Calculated properties

cubic AuSn2 in Fm-3m, no. 225 by GGA-PBEsol -> V/N 24.8 Å^3/atom [expt.: AuSn2 (Pbca): volume 23.88 Å³/atom (diffraction)]
orthorhombic MoPAs in Cmc21, no. 36, +1.2% uniaxial strain along [100] by DFT-LDA -> electronic DOS in a window of about ±0.2 eV centered on the Fermi energy 0.192 states/eV per atom
Sr4GeSeTe4 in R3m by rSCAN (remark: doubtful: it includes the strain energy of another functional's geometry) -> formation energy from the elements -1.59 eV atom⁻¹
cubic STO in Pm-3m, no. 221 by PBE0 -> theoretical Eg 4.07 eV [expt.: band gap 3.2 eV (cubic perovskite)]
trigonal Ti2SiGe3 in P3m1, no. 156 by GGA-PBE -> V/N 24.1 Å^3/atom
MoReS4, two-dimensional crystal, -1.6% biaxial strain in its plane by GGA-PBE -> frequency of the lowest Γ-point optical mode (negative values denote imaginary frequencies) 114.6 cm-1
rock-salt SrO in Fm-3m by rigid-ion Morse (force field) -> V/N 17.0 Å^3/atom [expt.: volume 17.01 Å³/atom (diffraction)]
tetragonal dihafnium nitride in P42/mnm, no. 136 by DFT-LDA -> V/N 14.7 Å^3/atom
orthorhombic Sc3CoC4 in Immm, no. 71 by GGA-PBEsol -> longest Co bond length in the first coordination shell 2.031 Å
rhombohedral antimony(III) telluride in R-3m, no. 166, -1.5% biaxial strain in the (0001) plane by PBE+D3(BJ) -> out-of-plane strain normal to (0001) 1.653 %
trigonal Ga2Al4NP5 in P3m1, no. 156 by HSE06 hybrid DFT -> theoretical minimum direct band gap 0.636 eV
In3GaP4 in Cm, -0.5% biaxial strain in the (100) plane by PET-MAD-S 1.6 (machine-learned potential) -> V/N 24.1 Å^3/atom
Al4HfZrC5 in R3m, at 6 GPa by GGA-PBE -> theoretical Eg 0.00 eV
trigonal Zn2HgS2Se in P3m1, no. 156 by Stillinger-Weber (force field) -> frequency of the lowest Γ-point optical mode (negative values denote imaginary frequencies) 58.98 cm-1
scheelite-type AgTcO4 in I41/a, +1% uniaxial strain along [001] by r2SCAN+SOC (remark: doubtful) -> hole effective mass mh* harmonically averaged over directions 2.342 m₀
BaCaTi2O6 in Fm-3m by GGA-PBEsol (remark: doubtful) -> hole effective mass mh* harmonically averaged over directions 1.133 m₀
ZrTiO4 in Pmn21, +2% biaxial strain in the (001) plane by GGA-PBEsol -> effective mass of electrons 0.92 m₀
hexagonal BaAlGe in P-6m2, no. 187, +1.5% biaxial strain in the (0001) plane by r2SCAN meta-GGA -> theoretical Eg 0.00 eV [expt.: unstrained BaAlGe (P-6m2): band gap 0 eV (a metal, no gap)]
orthorhombic K2LiVS4 in Fddd, no. 70 by r2SCAN meta-GGA -> hole effective mass mh* harmonically averaged over directions 1.988 m₀
cubic Hg4SeTe3 in P-43m, no. 215, -2.4% uniaxial strain along [111] by PBE0 (remark: doubtful: the step to a band edge, which was taken from another method's bands, may not hold here) -> theoretical Eg 0.80 eV
trigonal PbZnSe2 in P3m1, no. 156, at 2 GPa by PET-OMAD-S (machine-learned potential) -> V/N 27.7 Å^3/atom
trigonal CdHgSe2 in P3m1, no. 156 by PET-MAD-S 1.6 (machine-learned potential) -> V/N 29.3 Å^3/atom
tetragonal La2AlRuSe6 in P4/mmm, no. 123 by GGA-PBEsol -> electronic DOS in a window of about ±0.2 eV centered on the Fermi energy 0.532 states/eV per atom, spin polarization near the Fermi level -49.81 %
AlPO4 in I-4, +1% biaxial strain in the (001) plane by r2SCAN meta-GGA -> frequency of the lowest Γ-point optical mode (negative values denote imaginary frequencies) 120.2 cm-1, average high-frequency dielectric constant 2.077, directionally averaged long-wavelength refractive index 1.441, birefringence n∥ − n⊥ relative to the optic axis 0.001 [expt.: unstrained AlPO4 (P3221): electronic permittivity 2.32 (in the basal plane, optical value quoted from Weber's handbook); unstrained AlPO4 (berlinite, P3121): refractive index 1.524 (mean of ordinary and extraordinary indices, wavelength not clearly stated)]